Formula, Space group, Case, Method, Remark, Calculated electronic band gap [eV], expt.
K2BaMo2O8, "R-3m, No. 166", -1% [1-100] uniaxial strain, r2SCAN, -, 4.88, -
In3AlNAs3, "Cm, No. 8", in the In3AlNP3 lattice, TASK, -, 0.00, -
ordered MgAl1.5In0.5O4, "Cm, No. 8", -, HSE06, -, 5.20, -
Ba2TlSbO6, "I4/m, No. 87", P = 4 GPa, mBEEF, -, 0.80, -
Al3BN4, "P-43m, No. 215", -, RS-DDH, -, 5.15, -
HfZr2S2Se2Te2, "Cm, No. 8", "(001) biaxial strain, ε = +1.2%", HLE17, -, 0.00, -
Os3Al, "Fm-3m, No. 225", -, PBEsol+SOC, -, 0.00, -
TaMo5, Cmmm, at 15 GPa, WC, -, 0.00, -
La2STeH2, "P-3m1, No. 164", -, r2SCAN, -, 2.08, -
VNi2, "Cmcm, No. 63", in the NbNi2 lattice, LDA (VWN), -, 0.00, -
CdSiP2, I-42d, -, HISS, -, 2.27, band gap 2.21 eV (chalcopyrite)
HfTi3S3Se5, Pm, -, LDA, -, 0.00, -
Cu2CdSiSTe2Se, Cm, -, LDA, -, 0.29, -
LiRuCl6, "R-3, No. 148", -, M11, not the ground state, 6.32, -
ordered Cd0.2Hg0.6Zn0.2S, "Imm2, No. 44", P = 2 GPa, HSE06, -, 1.21, -
ordered Mg0.5Zn0.5Pd, "Cmmm, No. 65", -, HISS+SOC, -, 0.00, -
BaWSe4, I41/amd, -1% biaxial strain in the (001) plane, LAK, -, 1.26, -
trigonal Cs3Sb2Cl9, "P-3m1, No. 164", in the Cs3As2Cl9 lattice, DD-r2SCANH, -, 3.74, "unstrained Cs3Sb2Cl9 (P-3m1): optical gap 2.96 eV (powder, absorption edge)"
BaAlGaB2O7, R3, +1.2% uniaxial strain along [11-20], LDA, -, 4.28, -
Ta3Nb, Cmcm, -, HSE06, -, 0.00, -
InGa3PSb3, Amm2, -, PBEsol+D3, -, 0.00, -
SrAg2Al, R3m, -, HSE06, -, 0.00, -
GdCuMnGe2, "I-4m2, No. 119", "(100) biaxial strain, ε = -3.6%", MVS, -, 0.00, -
AlSiAs, "Cm, No. 8", -, GW (G0W0 from r2SCAN), -, 1.63, -
ordered NaIn0.5Ga0.5Se2, "I-4, No. 82", P = 0.5 GPa, PBE0-1/3, -, 3.86, -
CuMn2InS4, "I-42m, No. 121", in the CuMn2InSe4 lattice, HSE06, -, 2.03, -
VIr2Zn, "P4/mmm, No. 123", "(001) biaxial strain, ε = -2%", AM05, -, 0.00, -
ZnY3N, Pmmm, on the lattice of MgY3N, LDA, -, 0.00, -
B2NP, "Pmc21, No. 26", "(001) biaxial strain, ε = +2.4%", rSCAN, -, 1.17, -
HfTi3C2As2, P3m1, -, HSE06, -, 0.00, -
Ga2O3, Pbcn, "+2% biaxial strain in the (100) plane, other dimensions held", HSE06, -, 3.89, "unstrained Ga2O3 (β, C2/m): band gap 4.7 eV (approximate)"
CuAuCdGeS3Te, "P1, No. 1", -, HSEsol, -, 0.85, -